Computed values

Formula  Space group  Case  Functional  Mean atomic volume [Å³ per atom]  experiment
Ge$_3$SiSn$_4$  Cm, no. 8  -0.5% uniaxial strain along [001]  PBEsol+D3(BJ)  27.8  -
Nb$_3$Ru  Immm, no. 71  -  optB88-vdW  17.1  -
Ag$_2$Al$_5$  C2/m, no. 12  -  EAM (force field)  16.7  -
Ba$_2$BiLaO$_6$  C2/m, no. 12  -1.5% uniaxial strain along [010]  GGA-PBEsol  16.6  -
Cs2MoOBr5  I4mm  -  CHGNet 0.3.0 (machine-learned potential)  37.1  -
CsLi$_2$Sb  Pmmn, no. 59  -  SevenNet-0 (machine-learned potential)  30.9  -
IKO$_3$  Pmn2$_1$, no. 31  -  mBEEF  18.4  IKO3 (P1): volume 17.78 Å³/atom (diffraction)
Ag$_3$GaIn$_2$Te$_6$  C2, no. 5  -  GGA-PBEsol  31.9  -
K$_2$S$_4$SnTh  P2/m, no. 10  -  GGA-PBEsol  27.3  -
ScCuZn2  Fm-3m  -  PET-OMAD-S (machine-learned potential)  14.6  -
TiRhAl6  P4/mmm  -  HISS  14.8  -
TiCrN  P4/nmm  -  r2SCAN+rVV10  10.2  -